{"formula": "CoAlF6", "sg": "No. 148", "xc": "PET-OMat-S (machine-learned potential)", "volume [Å³/atom]": 11.9}
{"formula": "Ca2GaNbO6", "sg": "No. 87", "xc": "MACE-MPA-0+D3(BJ) (machine-learned potential)", "energy of formation [eV/atom]": -2.87}
{"formula": "Ba3SiO", "sg": "No. 74", "xc": "DFT-r2SCAN", "computed band gap [eV]": 0.23, "observed": "Ba3SiO (orthorhombic inverse perovskite, Pnma): band gap 0.62 eV (ceramic, 300 K, diffuse reflectance)"}
{"formula": "Mg3Nb2O8", "sg": "R-3m", "xc": "r2SCAN+rVV10", "remark": "doubtful", "hole mass (harmonic mean over directions) [m_e]": 2.415}